r2SCAN gives La<sub>8</sub>Mg<sub>2</sub>N<sub>9</sub> (#166) a net spin moment of 0.00 μB/atom.

r2SCAN gives ordered WGe<sub>0.5</sub>Si<sub>1.5</sub>(110) surface (#99) a work function Φ of 4.29 eV.

r2SCAN predicts that Ra<sub>3</sub>SnS (#62) has an E<sub>f</sub> of -1.25 eV/atom.

r2SCAN predicts that Ba3CaMg5Bi6 (Cm) has a modulus of rigidity of 21 GPa and a Young's modulus of 52 GPa.

Boltzmann equation in r²SCAN predicts that Cu<sub>3</sub>Mg<sub>2</sub>SbO<sub>6</sub> (#167) has an off-diagonal share of the lattice thermal conductivity at 300 K from r2SCAN Boltzmann transport of 2.78 %, a ratio of maximum to minimum directional lattice thermal conductivity at 300 K from the Boltzmann transport equation with the r2SCAN functional of 1.23, a lowest principal lattice thermal conductivity at 300 K from the phonon Boltzmann equation with r2SCAN force constants of 14.37 W m⁻¹ K⁻¹, a r2SCAN BTE mode-averaged phonon linewidth normalized by frequency at 300 K of 1.14 % and a direction-averaged lattice contribution to the thermal conductivity at 300 K from Boltzmann transport theory at the r2SCAN level of 15.47 W m⁻¹ K⁻¹.

r²SCAN+rVV10 predicts that NdOF (#62) has a V/N of 14.7 Å^3/atom. When NdOF (R-3m) is measured, the volume is 14.74 Å³/atom (diffraction).

HSE06 predicts that HfO<sub>2</sub> (#60) (treated as non-magnetic) has a theoretical E<sub>g</sub> of 6.40 eV. As measured, HfO2 (phase not stated) has a band gap of 5.78 eV.

r2SCAN predicts that NaPt<sub>3</sub>O<sub>6</sub> (#65) has a calculated density of 10.12 g/cm3, an energy above the convex hull of competing phases of -21 meV per atom, a cohesive energy of 4.38 eV/atom and a density of states at the Fermi level of 0.16 per eV per atom.